DFT results

PBEsol gives copper germanium telluride (Imm2) (biaxial ε_∥ = +1%, (100) plane) a lattice parameter along the a axis of 4.232 angstrom, a lattice parameter b of 12.69 angstrom, a unit cell dimension c of 5.924 angstrom, a crystallographic density D_x of 6.083 g/cc, a mean distance to the closest neighbouring atom of 2.553 angstrom and a distance from germanium to the closest atom in its first coordination shell of 2.631 angstrom. Experimentally, Cu2GeTe3 (Imm2) has a = 4.212 Å (X-ray powder diffraction, on the paper's own axes). Experimentally, unstrained Cu2GeTe3 (phase not stated) has a density of 5.92 g/cm³.
PBEsol gives 27R-silicon carbide (R3m) (biaxial ε_∥ = -1%, (0001) plane) a directional harmonic mean hole mass ⟨1/m_h*⟩⁻¹ of 0.727 mₑ, a strain-induced change in total energy of 3.999 meV atom⁻¹ and an avg. in-plane stress (+ = tension) of -6.225 GPa. When unstrained SiC (6H, P63mc) is measured, the hole mass is 1 m_e (single overall value).
EAM (force field) predicts that AgCuPt (P3m1) has a Voigt–Reuss–Hill shear modulus of 50.69 GPa, a polycrystalline Young's modulus (Hill) of 136.4 GPa, a C11 of 256.2 GPa, a C12 of 131.8 GPa, a C13 of 88.24 GPa and a C33 of 213.9 GPa.
PBEsol gives CuZnO2 (P3m1) (remark: without LO-TO splitting) a highest Γ-point phonon frequency of 485 1/cm.
PBEsol predicts that ordered Cd0.5Hg0.5S0.5Te0.5 (P3m1) (uniaxial [0001] strain of +2.4%, laterally clamped) has a strain-induced change in total energy of 3.939 meV atom⁻¹ and an applied uniaxial stress (σ > 0 for tension) of 1.896 GPa.
PBE gives SrZnH4 (P4/mmm) an electronic DOS in a window of about ±0.2 eV centered on the Fermi energy of 0.119 states/eV per atom.
revTPSS gives lanthanum disilicide (P4132) a theoretical bandgap energy of 0.00 eV. When LaSi2 (tetragonal, I41/amd) is measured, the band gap is 0 eV (a metal, no gap).
PET-OMat-S (machine-learned potential) gives Co3Pd (P-3m1) a wavenumber of the lowest-lying optical phonon at the Brillouin zone centre (negative if imaginary) of 24.73 1/cm.